First-principles data

| formula | symmetry | case | functional | remark | result | experiment |
|---|---|---|---|---|---|---|
| wurtzite cadmium(II) telluride | P6$_{3}$mc | at a pressure of 2 GPa | DFT (r2SCAN) | without LO-TO splitting | ω$_{max}$(Γ) 155 1/cm | CdTe (F-43m) at ambient pressure: highest zone-centre phonon 141 cm⁻¹ (Raman scattering) |
| TaTi3Mo4 | Pmmm | - | HSE12s | without LO-TO splitting | ω$_{max}$(Γ) 263 1/cm | - |
| HgZnSe2 | P-4m2 | at 6 GPa | N12-SX | - | computed band gap 1.10 eV | - |
| Ni-Rh compound Ni$_{3}$Rh | Pm$\bar{3}$m | - | hybrid DFT (HSE06) | without LO-TO splitting | ω$_{max}$(Γ) 297 1/cm | - |
| C40 titanium disilicide | - | - | DFT-PBEsol | - | lowest zone-center optical phonon frequency (negative if imaginary) 143.9 1/cm | - |
| lanthanum iron germanide (LaFeGe$_{3}$) | I4mm | -2.25% (001) biaxial strain | DFT (r2SCAN) | - | V/N 18.2 Å^3/atom | unstrained LaFeGe3 (I4mm): volume 19.01 Å³/atom (295 K, diffraction) |
| cadmium lead sulfide (Cd$_{2}$PbS$_{3}$) | P6$_{3}$mc | - | DFT-PBEsol | doubtful | harmonic average of the effective mass of holes over crystal directions 0.780 m₀ | - |
| barium strontium bismuth sulfide (BaSrBi$_{2}$S$_{5}$) | Cm | - | DFT (r2SCAN) | - | V/N 29.5 Å^3/atom | - |
| Nb2Pd | Fmmm | -0.5% biaxial strain in the (100) plane | DFT (LDA) | - | DOS within ~0.2 eV of E$_{F}$ 0.676 states/eV per atom; ⟨v$_{F}$⟩ 5.218 10⁵ m/s; strain energy E$_{s}$ 0.453 meV per atom; mean in-plane stress σ$_{∥}$ (positive = tensile) -0.795 GPa | - |
| Pt-Co-Al compound Pt$_{2}$CoAl$_{3}$ | P4/mmm | - | RPA@PBEsol | doubtful: it includes the strain energy of another functional's geometry | heat of formation -0.80 eV atom⁻¹ | - |
| PdNiGe | P4/nmm | -1.5% biaxial strain in the (110) plane | DFT (r2SCAN) | - | unit cell dimension a 3.608 angstrom; cell length c 6.121 angstrom; mass density 9.912 g/cm^3; average nearest-neighbor distance 2.372 angstrom; distance from palladium to the closest atom in its first coordination shell 2.432 angstrom; d$_{max}$ from Pd to its first coordination shell 3.113 angstrom | unstrained PdNiGe (PbFCl type, P4/nmm): a = 3.595, c = 6.272 Å (X-ray diffraction), density 9.74 g/cm³ (X-ray density, X-ray diffraction) |
| zirconium aluminum antimonide (ZrAlSb$_{2}$) | Amm2 | - | SCAN | doubtful: it includes the strain energy of another functional's geometry | heat of formation -0.48 eV atom⁻¹ | - |
| Ge$_{2}$Sb$_{2}$O | Cmc2$_{1}$ | - | optB86b-vdW | doubtful: it relaxed to a cell whose proportions differ from the given one's by over 8% | heat of formation -0.30 eV atom⁻¹ | - |
| MnHfBr6 | R-3 | on the lattice of MnPtBr6 | hybrid DFT (HSE06) | - | largest single-site spin moment (m$_{max}$) 4.629 μ_B | - |
| orthorhombic TiCrRu4Ir2 | Cmmm, No. 65 | - | PET-OMat-S (machine-learned potential) | - | V/N 14.0 Å^3/atom | - |
| scheelite-type scandium orthovanadate | I4$_{1}$/a | - | r2SCAN+D3(BJ) | - | lowest zone-center optical phonon frequency (negative if imaginary) 184.8 1/cm; mean electronic dielectric constant ε$_{∞}$ 5.550; mean long-wavelength refractive index 2.356; refractive index difference n$_{e}$ − n$_{o}$ -0.162 | - |
| rock-salt barium monotelluride | - | - | B3PW91 | - | computed minimum direct band gap 3.014 eV | - |
| cesium fluoride (CsF$_{2}$) | I4/mmm | - | DFT (LDA) | - | DOS within ~0.2 eV of E$_{F}$ 0.582 states/eV per atom; ⟨v$_{F}$⟩ 4.011 10⁵ m/s | - |
| NbTiGeSi3 | C2 | - | PET-OMat-S (machine-learned potential) | - | V/N 15.0 Å^3/atom | - |
| silver scandium germanide (Ag$_{2}$ScGe) | P4/mmm | - | rVV10 | - | DOS within ~0.2 eV of E$_{F}$ 0.621 states/eV per atom | - |
| rubidium vanadium fluoride (Rb$_{2}$VF$_{4}$) | I4/mmm | - | DFT-PBEsol | - | V/N 16.7 Å^3/atom | - |
| AlGa$_{3}$N$_{3}$Sb | Cm | - | hybrid DFT (HSE06) | - | heat of formation -0.19 eV atom⁻¹ | - |
| TiIrRhSn | I-4m2 | - | DFT (LDA) | - | V/N 15.2 Å^3/atom | - |
| trigonal K2ThBr6 | P-31m, No. 162 | - | HSE06+D3(BJ) | - | elastic constant C$_{44}$ 3.09 GPa; highest Γ-point phonon frequency of the simulation cell 180.9 1/cm; Hill-averaged Poisson ratio 0.336 | - |